Computed values

* NbTaAsP [#8]: LDA calculated band gap 0.00 eV
* high-temperature tetragonal niobyl phosphate, (100) surface plane, film 16.1 angstroms in thickness: PBEsol mean distance to the nearest neighbour 1.606 Å, distance between the film's outermost nuclei 15.58 Å, shortest distance between two atoms 1.465 Å
* AgLi<sub>2</sub>P [#194], (0001) surface plane, film 3.8 angstroms in thickness: r2SCAN calculated smallest direct gap 0.289 eV
* Nb<sub>3</sub>TaLi<sub>4</sub>O<sub>12</sub> [#146]: PBEsol volume 10.5 Å³/atom
* CoMnCaP<sub>2</sub> [#119], (100) surface plane, film 7.6 angstroms in thickness: rev-vdW-DF2 (remark: doubtful) calculated band gap 0.00 eV
* ZnCd<sub>2</sub>S<sub>3</sub> [#5], (100) surface plane, film 18.0 angstroms in thickness: r2SCAN surface energy 0.48 J/m2
* tetrapalladium sulfide (Pd<sub>4</sub>S) [#114], (100) surface plane, film 5.2 angstroms in thickness: PBE work function 5.07 eV
* antimony sulphoiodide (SbSI) [#62], neutral Li interstitial, 24-atom supercell, referenced to the pure elements: rSCAN (remark: doubtful: it includes the strain energy of another functional's geometry) formation energy -0.49 eV
* Cs2YAgF6 [Fm-3m]: r2SCAN formation energy -3.22 eV/atom
* Pt<sub>3</sub>PdS<sub>4</sub> [#69]: r2SCAN+rVV10 mean electron effective mass 0.80 m_e
* AlGaO<sub>3</sub> [#155]: PBEsol formation energy -2.50 eV/atom
* MgGeBr<sub>6</sub>, isolated sheet: HSE06@PBE calculated widest gap near the Fermi level 3.802 eV, calculated gap between filled and empty levels 2.588 eV
* ordered GeS<sub>0.2</sub>Te<sub>0.8</sub> [#8]: HSE06 calculated band gap 0.61 eV
* Cu<sub>5</sub>Ni [#12], (010) surface plane, film 11.3 angstroms in thickness: r2SCAN (remark: doubtful: it includes the strain energy of another functional's geometry) surface energy 1.84 J/m2
* orthorhombic osmium diboride, Mn substituting for Os, on 1 of 8 sublattice sites: r2SCAN (remark: doubtful: it includes the strain energy of another functional's geometry) substitution energy -0.30 eV
* HgZnSe2 [P3m1]: HSE03 calculated smallest direct gap 0.649 eV
* ordered Hf<sub>0.25</sub>Zr<sub>0.75</sub>O<sub>2</sub> [#115], neutral O vacancy (site 3 of 4), 48-atom supercell, referenced to the pure elements: SevenNet-0 (machine-learned potential) formation energy 5.48 eV
* ordered Cd<sub>0.8</sub>Hg<sub>0.2</sub>Te [#44]: Stillinger-Weber (force field) volume 33.9 Å³/atom
* Ti<sub>3</sub>PbBa<sub>2</sub>O<sub>9</sub> [#156]: PBE (remark: doubtful: the cell and its end members may not have kept one structure) energy of mixing from BaTiO3 and PbTiO3 in the R3m structure 2.728 meV/atom
* Ga<sub>2</sub>Cs<sub>2</sub>Cl<sub>3</sub>F<sub>3</sub> [#160]: PBE volume 25.0 Å³/atom
* Sn<sub>2</sub>Zr<sub>2</sub>S<sub>3</sub>Se<sub>5</sub> [#1], neutral Sn vacancy (next to 1 S and 5 Se), 24-atom supercell, referenced to the pure elements: optB86b-vdW (remark: doubtful: it includes the strain energy of another functional's geometry) formation energy 3.63 eV
* eta-Sn<sub>4</sub>Au [#68], (001) surface plane, film 10.0 angstroms in thickness: LDA calculated band gap 0.00 eV
* PtSeTe [#156], isolated sheet, 2 monolayers: r2SCAN+D3(BJ)-ATM calculated band gap 0.00 eV
* Heusler Ni<sub>2</sub>MnSb [#225], (110) surface plane, film 6.2 angstroms in thickness: LDA work function 4.79 eV
* 3R-MoSeS [R3m]: HSE06@PBE calculated band gap 1.10 eV; vs lab value: MoSeS (Janus 1H monolayer, P3m1): optical gap = 1.75 eV (monolayer, 77 K, photoluminescence)
* Ga<sub>2</sub>NP [#160], (11-20) surface plane, film 5.3 angstroms in thickness: PBE+D3(BJ) electron affinity 4.53 eV
* Mn2V2O7 [C2/m], neutral Mn interstitial, 33-atom cell: PBEsol largest shift of a host atom 1.144 Å
* AlGaNAs [#156], C substituting for N, 25% C substitution: PBEsol (remark: doubtful) density of states within about 0.4 eV of the Fermi level 0.137 states/eV per atom
* Zn<sub>4</sub>Ge<sub>2</sub>SnSiN<sub>8</sub> [#1]: MACE-MPA-0 (machine-learned potential) bulk modulus 163 GPa
* Ni<sub>3</sub>Pt<sub>3</sub>CoMn [#115], neutral Pt-on-Co antisite, 32-atom supercell: LDA density of states within about 0.4 eV of the Fermi level 1.351 states/eV per atom, spin polarisation near the Fermi level 38.35 %, largest spin moment on one atom 2.867 μB
* cubic boron monoarsenide [#216], (110) surface plane, film 10.2 angstroms in thickness: HSE06 calculated smallest direct gap 2.411 eV; vs lab value: bulk BAs (zinc blende, F-43m): smallest direct gap = 4.12 eV (300 K, spectroscopic ellipsometry)
* MoWGeSi<sub>3</sub> [#99], neutral Ge vacancy, 24-atom supercell, referenced to the pure elements: PET-OMat-S (machine-learned potential) formation energy 1.67 eV